Simulation summary

Sr2CaF6 (11-20) surface (P-3m1), 3.9 Å film | DFT (LDA) | surface energy 0.64 J/m2
trigonal GeSb4Te7, Sb-site Ti (Ti_Sb) (site 1 of 2), 25% Ti | rev-vdW-DF2 | net spin moment of the cell 1 μB | largest spin moment on one atom 0.847 μB
BaCdPF (P4/nmm), (100) surface, 10.9 Å film | PBE+D3(BJ) | calculated smallest direct gap 1.109 eV
AlGaMgO4 (11-20) surface (R3m), 7.9 Å film | DFT-PBEsol | ionization energy 5.80 eV
Zn3Sn (Pmmn) | DFT-PBE | bulk modulus 56 GPa
ReFe3 (P6_3/mmc), Re-site Mo (Mo_Re), 1 in 6 | DFT-PBE | lattice constant a 5.087 Å | lattice constant c 4.056 Å | mean distance from the doped site to its 12 nearest neighbours 2.546 Å | change in volume per atom 0.335 %
HfSiC2 (P3m1), (11-20) surface, 6.7 Å film | HSE06@PBE | calculated smallest direct gap 1.946 eV
ordered PbSe0.625S0.375, freestanding sheet | DFT-HSE06 (remark: doubtful) | ionization energy 7.09 eV
Ga2AlAs3 (P3m1) | HSE06@PBE | calculated widest gap near the Fermi level 1.268 eV | calculated gap between filled and empty levels 1.268 eV
CaMg2Sb2 (0001) surface (P-3m1), 14.9 Å film | DFT-PBE | calculated smallest direct gap 1.786 eV
Ni2CuSn (Ama2) | DFT-PBE | volume 13.7 Å³/atom; vs observed: Ni2CuSn (Fm-3m): volume = 13.05 Å³/atom (diffraction)
ordered In0.75Ga0.25As (P-43m) | DFT-PBE | volume 28.1 Å³/atom